| formula | symmetry | case | expt. | method | remark | result |
|---|---|---|---|---|---|---|
| tetragonal Ni$_{2}$TiS$_{4}$ | No. 91 | - | - | a learned potential, on a structure that the potential relaxed and DFT didn't | - | volume of the MLFF-optimized structure without DFT optimization 16.16 A^3/atom; E$_{f}$ (MLIP energy and geometry, not DFT-relaxed) -0.825 eV/atom; machine-learned force field energy above the hull of competing phases (MLFF-optimised geometry, not optimised by DFT) 48 meV atom⁻¹ |
| tetragonal W$_{2}$Ge | No. 129 | - | - | r2SCAN | - | theoretical density 15.83 g cm⁻³; decomposition energy ΔE$_{d}$ (compound minus competing phases) 83 meV atom⁻¹; cohesive energy E$_{c}$ 6.52 eV/atom; N(E$_{F}$) 0.25 per eV per atom |
| Mn2Co12P7 | P21/m | - | - | r2SCAN | - | bulk modulus B$_{0}$ 217 GPa |
| monoclinic CsAgCuF$_{6}$ | No. 15 | - | - | r2SCAN+rVV10 | - | magnetic moment 0.00 μB per atom |
| monoclinic ZrMoGa$_{3}$ | No. 12 | - | - | PBEsol | - | cell volume per atom 16.2 A^3/atom |
| Cd3Se2S | Cc | - | - | HSE06+D3 | - | magnetic moment 0.00 μB per atom |
| cubic Ge$_{3}$Sb$_{4}$ | No. 215 | - | - | r2SCAN+D4 | - | calculated band gap 0.00 eV |
| tetragonal Co$_{4}$Zn$_{5}$ | No. 139 | - | - | r2SCAN | - | cell volume per atom 12.4 A^3/atom |
| monoclinic In$_{3}$SbS$_{4}$ | No. 11 | - | - | r2SCAN+rVV10 | - | theoretical density 4.83 g cm⁻³; decomposition energy ΔE$_{d}$ (compound minus competing phases) 24 meV atom⁻¹; cohesive energy E$_{c}$ 3.52 eV/atom |
| YNbF6 | C2/m | - | - | r2SCAN | - | calculated band gap 0.65 eV |
| trigonal CuMgMnPtSe$_{4}$ | No. 156 | - | - | r2SCAN+rVV10 | the magnetic order is undecided | max. atomic moment 4.27 Bohr magnetons; μ_0M_s 0.30 T; absolute DOS spin polarization at E$_{F}$ 82 %; min(E$_{non}$-FM) − E$_{FM}$ 2 meV per magnetic atom |
| orthorhombic Rb$_{2}$PdCr$_{2}$Te$_{4}$ | No. 69 | - | - | r2SCAN+rVV10 | - | bulk modulus B$_{0}$ 19 GPa |
| tetragonal La$_{2}$NbO$_{4}$ | No. 87 | - | - | r2SCAN | - | magnetic moment 0.00 μB per atom |
| orthorhombic SrSi$_{6}$ | No. 63 | - | - | r2SCAN | - | G 54 GPa; elastic modulus (E) 132 GPa |
| tetragonal Cu$_{2}$IrMoRe$_{2}$S$_{8}$ | No. 121 | - | - | r2SCAN | - | theoretical density 7.38 g cm⁻³; decomposition energy ΔE$_{d}$ (compound minus competing phases) 25 meV atom⁻¹; cohesive energy E$_{c}$ 4.83 eV/atom |
| orthorhombic YTi$_{3}$N$_{5}$ | No. 63 | - | - | r2SCAN | - | theoretical density 5.23 g cm⁻³; cohesive energy E$_{c}$ 6.45 eV/atom; N(E$_{F}$) 0.02 per eV per atom |
| hexagonal Zr$_{3}$Ti$_{2}$Mn$_{3}$ | No. 191 | - | - | r2SCAN | - | E$_{form}$ -0.08 eV/atom |
| tetragonal W$_{4}$Fe$_{2}$Ge | No. 139 | - | - | r2SCAN | - | cell volume per atom 14.6 A^3/atom |
| CoRh | P63/mmc | - | - | r2SCAN | - | cell volume per atom 12.6 A^3/atom |
| monoclinic La$_{3}$CuO$_{4}$N | No. 12 | - | - | r2SCAN | - | E$_{form}$ -2.64 eV/atom |
| rhombohedral Fe$_{3}$Sb$_{2}$O$_{7}$Br | No. 160 | - | - | r2SCAN+U+rVV10 | - | theoretical density 5.24 g cm⁻³; decomposition energy ΔE$_{d}$ (compound minus competing phases) 144 meV atom⁻¹ |
| tetragonal MnAlSi | No. 129 | - | - | r2SCAN | - | cell volume per atom 13.9 A^3/atom |
| SrTi3Au5 | P21/m | - | - | r2SCAN | - | max. atomic moment 0.94 Bohr magnetons; μ_0M_s 0.00 T; absolute DOS spin polarization at E$_{F}$ 0.00 %; min(E$_{non}$-FM) − E$_{FM}$ -9 meV per magnetic atom |
| monoclinic Nb$_{2}$Se$_{3}$ | No. 11 | - | volume = 20.02 Å³/atom (diffraction) | r2SCAN | - | cell volume per atom 20.6 A^3/atom |
| trigonal Bi$_{2}$Te | No. 164 | - | - | r2SCAN+rVV10 | - | E$_{form}$ -0.15 eV/atom |
| Ti5Fe3Rh5Sn5 | I-4m2 | - | - | LDA | - | G 57 GPa; elastic modulus (E) 154 GPa |
| tetragonal SrCaMoO$_{5}$ | No. 139 | - | - | r2SCAN | - | E$_{form}$ -2.61 eV/atom |
| cubic Hf$_{6}$Ti$_{20}$FeC$_{27}$ | No. 225 | - | - | r2SCAN | - | bulk modulus B$_{0}$ 255 GPa |
| trigonal CoSnSi$_{2}$ | No. 164 | - | - | r2SCAN | - | E$_{form}$ -0.22 eV/atom |
| AlPO4 | Fddd | - | AlPO4 (P3221): formation enthalpy = -1734 kJ/mol (298.15 K, HF solution calorimetry of Juza et al.) | r2SCAN | - | E$_{form}$ -2.84 eV/atom |
| tetragonal Sn(OH)Br | No. 82 | - | - | r2SCAN+rVV10 | - | E$_{form}$ -1.06 eV/atom |
| tetragonal Li$_{4}$Mn(PO$_{4}$)P | No. 113 | (203) slab | - | r2SCAN | perhaps lowered by a distortion | surface energy 0.87 J m-2 |